Sn2HgS3 [I4/mmm] by LDA -> density of states within about 0.2 eV of the Fermi level 0.282 states/eV per atom, shear modulus (Hill average) 22.64 GPa, Young's modulus (Hill average) 61.28 GPa, elastic constant C11 109.9 GPa, elastic constant C12 65.93 GPa, elastic constant C13 41.41 GPa
AlB2-type NbB2 [P6/mmm] by SG4 -> density of states within about 0.2 eV of the Fermi level 0.339 states/eV per atom, mean Fermi velocity 8.294 10⁵ m/s
silicon carbide [P-4m2] by r2SCAN -> density of states within about 0.2 eV of the Fermi level 0.233 states/eV per atom
NbO-type molybdenum mononitride by PBEsol -> density of states within about 0.2 eV of the Fermi level 0.385 states/eV per atom, shear modulus (Hill average) 204.4 GPa, Young's modulus (Hill average) 510.4 GPa, energy relative to the P63/mmc structure 86.72 meV/atom, Poisson's ratio (Hill average) 0.248, longitudinal speed of sound in a polycrystal 8.687 km/s; vs observed: MoN (P63mc): shear modulus = 190 GPa (ultrasonic sound velocities)
wilkmanite (Ni3Se4) [C2/m] by SG4 -> density of states within about 0.2 eV of the Fermi level 0.581 states/eV per atom
Ni3CdAl2 [P4/mmm] by HSE06 -> density of states within about 0.2 eV of the Fermi level 0.297 states/eV per atom
AuPd3 [Cmmm] by OFR2 -> density of states within about 0.2 eV of the Fermi level 1.464 states/eV per atom, mean Fermi velocity 2.741 10⁵ m/s
TaFeB [Cmcm], at 8 GPa by HSE12s -> density of states within about 0.2 eV of the Fermi level 0.236 states/eV per atom, spin polarisation near the Fermi level 1.08 %, largest spin moment on one atom 3.171 μB
Sc2FeTl4Sn2 [I4/mmm] by LDA -> density of states within about 0.2 eV of the Fermi level 0.486 states/eV per atom, largest spin moment on one atom 0.000 μB
nitinol [P4/nmm] by MS0 -> density of states within about 0.2 eV of the Fermi level 1.230 states/eV per atom, mean Fermi velocity 2.255 10⁵ m/s
W2Mn3Co [R-3m] by OFR2 -> density of states within about 0.2 eV of the Fermi level 1.029 states/eV per atom
MgHgPbSnTe4 [P2/m] by r2SCAN -> density of states within about 0.2 eV of the Fermi level 0.198 states/eV per atom
FeCo2Pd5 [Cmmm] by HSE06 -> density of states within about 0.2 eV of the Fermi level 0.338 states/eV per atom, spin polarisation near the Fermi level -39.14 %, largest spin moment on one atom 3.507 μB
Ni3AgCuAl3 [Pmm2] by TM -> density of states within about 0.2 eV of the Fermi level 0.470 states/eV per atom
Pd7Sn3 [C2/m], +3% biaxial strain in the (001) plane, other dimensions held by HSE03 -> density of states within about 0.2 eV of the Fermi level 0.368 states/eV per atom, energy relative to the unstrained cell 27.50 meV/atom, mean in-plane stress, positive in tension 8.059 GPa
ZrPd5Ga [P4/mmm] by rSCAN -> density of states within about 0.2 eV of the Fermi level 0.164 states/eV per atom
Mo2VSi2 [P4/mbm], ε_biax = -1.2% in the (001) plane by LAK -> density of states within about 0.2 eV of the Fermi level 0.650 states/eV per atom
Co2Au2CuSb [P-6m2] by PBEsol -> density of states within about 0.2 eV of the Fermi level 1.095 states/eV per atom, spin polarisation near the Fermi level -49.36 %, largest spin moment on one atom 1.372 μB
Np2Rh2Sn [P4/mbm] by HSE06 -> density of states within about 0.2 eV of the Fermi level 0.542 states/eV per atom, spin polarisation near the Fermi level 38.03 %, largest spin moment on one atom 3.411 μB
TiPt6Sn [P4/mmm] by LDA+SOC -> density of states within about 0.2 eV of the Fermi level 0.317 states/eV per atom
VPt4Si5 [P3m1], +2.4% biaxial strain parallel to (0001), zero out-of-plane strain by SCAN+rVV10 -> density of states within about 0.2 eV of the Fermi level 0.325 states/eV per atom, energy relative to the unstrained cell 22.43 meV/atom, mean in-plane stress, positive in tension 9.337 GPa
Ca4Ni4Cd [C2/m] by r2SCAN -> density of states within about 0.2 eV of the Fermi level 0.506 states/eV per atom
WNb2S4Se2 [P3m1], +4.5% biaxial strain parallel to (0001), zero out-of-plane strain by r2SCAN+D3(BJ) -> density of states within about 0.2 eV of the Fermi level 0.709 states/eV per atom, energy relative to the unstrained cell 56.21 meV/atom, mean in-plane stress, positive in tension 9.230 GPa
TiMoMn4 [F-43m], ε_biax = +1.6% in the (001) plane by LDA (remark: doubtful: the average over energy may be far from the value at the Fermi level itself, and can even change the other way) -> density of states within about 0.2 eV of the Fermi level 1.623 states/eV per atom